First-principles data

Formula; Space group; System; measured; Theory; Remark; Result
rubidium sodium indium bromide (RbNaIn2Br4); P2/m, No. 10; -; -; DFT-HSE06; -; computed energy band gap 3.03 eV
copper iridium silicide (Cu3Ir4Si2); P-3m1, No. 164; -; -; MACE-MPA-0 (machine-learned potential); -; V/N 12.9 Å^3/atom
indium gallium sulfide (InGaS3); Cmc2_1, No. 36; -; InGaS3 (P61): band gap = 2.73 eV (imaging spectroscopic ellipsometry); HSE06+D3(BJ); -; computed minimum direct band gap 2.989 eV
Co3N; P6322; -1.5% biaxial strain in the (11-20) plane; -; DFT-PBEsol; -; min. optical phonon freq. at Γ (imag. as negative) 153.7 1/cm
GaAl3Sb4; Pm; -; -; PET-OMAD-S (machine-learned potential); -; K0 50 GPa
tantalum sulfide (TaS2); R-3m, No. 166; biaxially strained by -2.4% in the (0001) plane, cell otherwise fixed; -; r2SCAN+D3(BJ); -; "electronic DOS in a window of about ±0.2 eV centered on the Fermi energy 0.436 states/eV per atom; Fermi-surface average of vF 5.854 10⁵ m/s; E_strain 15.72 meV atom⁻¹; avg. in-plane stress (+ = tension) -5.632 GPa"
nickel boride (NiB2); Pmmn, No. 59; -; -; DFT-r2SCAN; -; V/N 7.9 Å^3/atom
intermetallic In2Mg; C2/m, No. 12; -; -; DFT-r2SCAN; -; V/N 24.0 Å^3/atom
vanadium niobium carbide (V4NbC4); I4/m, No. 87; -; -; DFT-r2SCAN; -; min. optical phonon freq. at Γ (imag. as negative) 147.5 1/cm
strontium manganese tin germanide (Sr4Mn4Sn3Ge); I4mm, No. 107; -; -; DFT-HSE06; not the ground state; magnetization M 1.62 Bohr magnetons per atom
HfMn3P2; I4mm; -; -; AM05; -; V/N 12.9 Å^3/atom
B33 NiTi; Cmcm, No. 63; (001) plane strained biaxially by -0.5%; -; DFT-r2SCAN; -; min. optical phonon freq. at Γ (imag. as negative) 156.6 1/cm
fergusonite LuTaO4; C2/c, No. 15; -; -; DFT-r2SCAN; -; minimum Ta–neighbor distance d_min 1.868 Å
PtNiGeSi; Pmn2_1, No. 31; -; -; OFR2; -; electronic DOS in a window of about ±0.2 eV centered on the Fermi energy 0.289 states/eV per atom
sodium lead iodide (Na2PbI4); Cmmm, No. 65; (001) plane strained biaxially by +1.2%; -; PET-OMat-S (machine-learned potential); -; V/N 41.5 Å^3/atom
Au2GeSSe2; Cmc21; -; -; DFT-HSE06; doubtful: it relaxed to a cell whose proportions differ from the given one's by over 8%; computed minimum direct band gap 2.075 eV